DFT results

| formula | space group | case | experiment | theory | remark | result |
|---|---|---|---|---|---|---|
| Gd2Sn2O7 | Fd-3m | at 300 K | - | r2SCAN meta-GGA | - | heat-carrier mean free path (median) 82 nm; thermal-conductivity-weighted median phonon group velocity 3.3 km/s; median τ_ph (heat carriers) 17 ps |
| WHoO4Cl | C2/m | p-type carriers | - | r²SCAN with spin–orbit coupling | - | 300 K Seebeck coefficient when doped to 1e+18 carriers per cubic centimeter 718 μV/K; 300 K Seebeck coefficient when doped to 1e+19 carriers per cubic centimeter 520 μV/K; 300 K Seebeck coefficient when doped to 1e+20 carriers per cubic centimeter 320 μV/K; 300 K Seebeck coefficient when doped to 1e+21 carriers per cubic centimeter 110 μV/K |
| MnP2S6 | C2 | - | - | r²SCAN+rVV10 and HSE06 | - | largest longitudinal component of the piezoelectric stress tensor in any direction 0.14 C m⁻²; maximum longitudinal piezoelectric strain constant 2.1 pC/N; maximum shear piezoelectric coefficient d 4.3 pC/N; absolute value of the hydrostatic piezoelectric charge coefficient 0.5 pC/N; longitudinal piezoelectric g constant maximised over direction 18.4 mV m/N; square of the maximum thickness-mode electromechanical coupling factor 0.2 % |
| Sn2BF7 | Pnma | - | - | r²SCAN+rVV10 | - | upper limit of the phonon spectrum 1109 cm⁻¹; zone-center wavenumber ν_LO of the highest longitudinal mode 1107 cm⁻¹; phonon band center 322 cm⁻¹; T_D derived from the average phonon frequency 617 K; largest phonon band gap 252 cm⁻¹; zero-point vibrational energy (ZPVE) 59.8 meV atom⁻¹ |
| BeCN2 | I-42d | - | - | r2SCAN meta-GGA | - | root-mean-square displacement of beryllium along the c axis at 298 K 0.073 Å; √⟨u_⊥c²⟩ of Be at 298 K 0.086 Å; root-mean-square displacement of carbon along the c axis at 298 K 0.066 Å; √⟨u_⊥c²⟩ of C at 298 K 0.079 Å; root-mean-square displacement of nitrogen along the c axis at 298 K 0.068 Å; √⟨u_⊥c²⟩ of N at 298 K 0.089 Å |
| CaCdPb | P-62m | electrons | - | HSE06 with spin–orbit coupling | - | 900 K Seebeck coefficient when doped to 1e+18 carriers per cubic centimeter -57 μV/K; 900 K Seebeck coefficient when doped to 1e+19 carriers per cubic centimeter -57 μV/K; 900 K Seebeck coefficient when doped to 1e+20 carriers per cubic centimeter -56 μV/K; 900 K Seebeck coefficient when doped to 1e+21 carriers per cubic centimeter -34 μV/K |
| Ga2Rb2P2S9 | Pmn21 | - | - | r²SCAN and r²SCAN+rVV10 | - | refractive index for light polarized along the a axis 1.994; n (E ∥ b) 1.957; refractive index for light polarized along the c axis 1.985 |
| Ca3P2 | C2/m | 300 K | - | r²SCAN+rVV10 | - | size of cubic forces relative to harmonic forces in per cent for classical thermal motion 18; 100 × τ_4ph⁻¹/τ_total⁻¹ for heat-carrying modes 10; coherences' conductivity κ_C as a percentage of total lattice thermal conductivity 13 |
| Cd5ZnO6 | C2/m | electrons | - | HSE06 with spin–orbit coupling | - | 600 K Seebeck coefficient when doped to 1e+18 carriers per cubic centimeter -360 μV/K; 600 K Seebeck coefficient when doped to 1e+19 carriers per cubic centimeter -175 μV/K; 600 K Seebeck coefficient when doped to 1e+20 carriers per cubic centimeter -53 μV/K |
| PtZrGe | F-43m | - | - | r2SCAN meta-GGA | - | max. thickness-shear k² 1.3 %; thin-film piezo coefficient e31f (max.) 0.46 C m⁻²; energy harvesting figure of merit in the optimum orientation 1.2 GPa |
| AlAg6F12 | R-3 | - | - | r2SCAN meta-GGA | - | root-mean-square displacement of silver along the c axis at 298 K 0.134 Å; √⟨u_⊥c²⟩ of Ag at 298 K 0.123 Å; root-mean-square displacement of aluminum along the c axis at 298 K 0.116 Å; √⟨u_⊥c²⟩ of Al at 298 K 0.103 Å; root-mean-square displacement of fluorine along the c axis at 298 K 0.164 Å; √⟨u_⊥c²⟩ of F at 298 K 0.168 Å |
| CrNaSe2 | R-3m | - | - | r2SCAN meta-GGA | - | root-mean-square displacement of Na along one axis at 0 K 0.071 Å; root-mean-square displacement of Cr along one axis at 0 K 0.042 Å; root-mean-square displacement of Se along one axis at 0 K 0.041 Å |
| ScPd6O8 | Fm-3m | - | - | r2SCAN meta-GGA | - | T_c (μ* = 0.10) 0.00 K; T_c (μ* = 0.16) 0.00 K |
| C6H6Li2O6 | C2/m | - | - | r²SCAN+rVV10 | - | average on-site force constant of Li 75 N/m; average on-site force constant of H 248 N/m; average on-site force constant of C 788 N/m; average on-site force constant of O 461 N/m |
| GaBa3S4Cl | Pnma | - | - | r²SCAN and r²SCAN+rVV10 | - | wavenumber of the highest-lying longitudinal polar phonon 414 cm⁻¹ |
| Ta7LaO19 | P-6c2 | 300 K | - | r2SCAN meta-GGA | - | frequency at 50% cumulative lattice thermal conductivity for 100 nm grains 97 cm⁻¹; frequency at 90% cumulative lattice thermal conductivity for 100 nm grains 361 cm⁻¹ |
| Ba2CuTaO6 | Fm-3m | - | - | r2SCAN meta-GGA | - | Ba-projected mean phonon frequency 120 cm⁻¹; Cu-projected mean phonon frequency 222 cm⁻¹; Ta-projected mean phonon frequency 172 cm⁻¹; O-projected mean phonon frequency 387 cm⁻¹ |
| AgLa3GeS7 | P63 | - | - | r2SCAN meta-GGA | - | Ag-projected mean phonon frequency 106 cm⁻¹; La-projected mean phonon frequency 105 cm⁻¹; Ge-projected mean phonon frequency 212 cm⁻¹; S-projected mean phonon frequency 231 cm⁻¹ |
| SnSrOTe | Pnma | 600 K | - | r²SCAN+rVV10 | - | a-axis κ_ph within one 100 nm crystallite 0.49 W/(m·K); lattice contribution to the thermal conductivity along b within one grain of size 100 nm 0.82 W/(m·K); κ_L along c in a single 100 nm grain 0.56 W/(m·K) |
| ZrZnSr2S5 | Cmc21 | CB electrons | - | HSE06 with spin–orbit coupling | - | 300 K Seebeck coefficient when doped to 1e+18 carriers per cubic centimeter -501 μV/K; 300 K Seebeck coefficient when doped to 1e+19 carriers per cubic centimeter -306 μV/K; 300 K Seebeck coefficient when doped to 1e+20 carriers per cubic centimeter -126 μV/K; 300 K Seebeck coefficient when doped to 1e+21 carriers per cubic centimeter -19 μV/K |
| ScAs3O9 | Cc | - | - | r2SCAN meta-GGA | signs depend on the cell's orientation | electronic EO coefficient r42^el 0.89 pm/V; electronic EO coefficient r23^el 0.88 pm/V; electronic EO coefficient r11^el 0.53 pm/V; electronic EO coefficient r33^el -0.36 pm/V; electronic EO coefficient r13^el -0.23 pm/V; electronic EO coefficient r21^el -0.11 pm/V |
| GaSbO4 | I41md | - | - | r2SCAN meta-GGA | - | powder d_eff 0.16 pm/V; max. d_SHG (all polarizations parallel) 0.23 pm/V; Miller's delta 0.005 pm/V |
| MoTe2 | P-6m2 | - | MoTe2 (P21/m): formation enthalpy -84 kJ/mol (powder, 298.15 K, quoted from O'Hare and Hope); MoTe2 (P63/mmc): cohesive energy 4.05 eV per atom (heats of formation), density 7780 kg/m³ | r²SCAN+rVV10 | - | convex hull distance ΔE_hull 34 meV atom⁻¹; cohesive energy (E_coh) 3.94 eV atom⁻¹; density ρ 6.87 g/cc; formation enthalpy with spin-orbit coupling -0.263 eV atom⁻¹ |
| AgIn(SO4)2 | C2/m | holes | - | HSE06 with spin–orbit coupling | The holes are so heavy that they may hop rather than move in bands, which the calculation assumes | 600 K Seebeck coefficient when doped to 1e+18 carriers per cubic centimeter 809 μV/K; 600 K Seebeck coefficient when doped to 1e+19 carriers per cubic centimeter 610 μV/K; 600 K Seebeck coefficient when doped to 1e+20 carriers per cubic centimeter 412 μV/K; 600 K Seebeck coefficient when doped to 1e+21 carriers per cubic centimeter 210 μV/K |